{"compound": "FeLa2LiO6", "space_group": "R-3", "method": "r2SCAN meta-GGA", "remark": "not the ground state", "V/N [A^3/atom]": 11}
{"compound": "Hf4PtCo", "space_group": "P4/mmm", "method": "DFT-LDA", "V/N [A^3/atom]": 17}
{"compound": "PTeSe", "space_group": "C2/m", "method": "DFT (PBEsol)", "V/N [A^3/atom]": 23}
{"compound": "Mo2W2TiC5", "space_group": "P3m1", "method": "DFT (PBEsol)", "V/N [A^3/atom]": 10}
{"compound": "PdTiZr", "space_group": "P4/nmm", "system": "-1.6% equibiaxial strain in (001)", "method": "rev-vdW-DF2", "V/N [A^3/atom]": 18}
{"compound": "Ti2O", "space_group": "Cmcm", "method": "MACE-MPA-0 (machine-learned potential)", "V/N [A^3/atom]": 12}
{"compound": "BeO", "space_group": "P42/mnm", "system": "+1.2% equibiaxial strain in (001)", "method": "r2SCAN meta-GGA", "V/N [A^3/atom]": 7, "lab value": "unstrained BeO (P42/mnm): volume = 6.97 Å³/atom (diffraction)"}
{"compound": "MnFe2Ni", "space_group": "I4/mmm", "system": "+2% biaxial strain in the (001) plane", "method": "PET-OMat-S (machine-learned potential)", "V/N [A^3/atom]": 12}